| Formula | Space group | Case | Functional | Remark | Theoretical electronic band gap [eV] | experiment |
|---|---|---|---|---|---|---|
| SnSe0.1Te0.9 | Pnma, orthorhombic | random substitutional alloy | HSE06 hybrid DFT | - | 0.59 | - |
| CdSnSb2 | I-42d | - | GW (G₀W₀@HSE06) | - | 0.20 | - |
| TaSe4Cl6 | P-1 | - | HSE06 hybrid DFT | - | 1.11 | - |
| AuNiI4 | C2/m, monoclinic | - | HSE06 hybrid DFT | - | 0.42 | - |
| MgAgAs-type SnAuEr | - | - | GW (G₀W₀@HSE06) | 4f levels left out | 0.16 | - |
| sulvanite Cu3VS4 | P-43m | on the r2SCAN structure | G₀W₀@PBE | - | 2.09 | band gap = 1.3 eV (infrared absorption edge) |
| Bi3Sr2Ba3 | P63/mcm, hexagonal | - | r²SCAN+rVV10 | - | 0.26 | - |
| Zn2SiO4 | I-42d | - | GW (G₀W₀@r²SCAN) | - | 5.85 | Zn2SiO4 (willemite, R-3): band gap = 5.4 eV |